Simulation summary

According to DFT-r2SCAN, SrCa4Co2N4 (space group P4/ncc) has a magnetization M of 0.0 μB per atom. At the DFT-r2SCAN level, TiV2Pd8 (space group #12) shows a magnetization M of 0.0 μB per atom. According to r2SCAN+U, Mn3OF5 (space group P1) has a magnetization M of 0.0 μB per atom. According to DFT-r2SCAN, MnPd8Te2 (space group #12) has a magnetization M of 0.0 μB per atom. According to DFT-r2SCAN, NiRhPt2 (space group #123) has a magnetization M of 0.5 μB per atom. At the DFT-r2SCAN level, La8Co3Ir2 (space group #12) shows a magnetization M of 0.0 μB per atom. According to DFT-r2SCAN, Bi2CrO6 (space group #136) has a magnetization M of 0.0 μB per atom. According to r2SCAN+rVV10, Ba2GaPuS5 (space group #36) has a magnetization M of 0.0 μB per atom. At the DFT-r2SCAN level, Ti5NbPt6 (space group #65) shows a magnetization M of 0.1 μB per atom. At the r2SCAN+U+rVV10 level, FeHfCl6 (space group C2/c) shows a magnetization M of 0.0 μB per atom. According to DFT-r2SCAN, Cu(O2)(SeO3) (space group #19) has a magnetization M of 0.0 μB per atom. According to r2SCAN+U, CaMoSiO5 (space group #15) has a magnetization M of 0.0 μB per atom. According to DFT-r2SCAN, LaFe2GeP (space group #107) has a magnetization M of 0.0 μB per atom. According to DFT-r2SCAN, Rb2RuTe3O12 (space group #166) has a magnetization M of 0.0 μB per atom. At the DFT-r2SCAN level, Li2CaLuF8 (space group #82) shows a magnetization M of 0.1 μB per atom. Experiment gives KYbO2 (R-3m) a saturation moment per atom of 0.3675 μB (powder, 0.54 K, pulsed-field magnetization). At the DFT-r2SCAN level, KYbO2 (space group #194) shows a magnetization M of 0.2 μB per atom.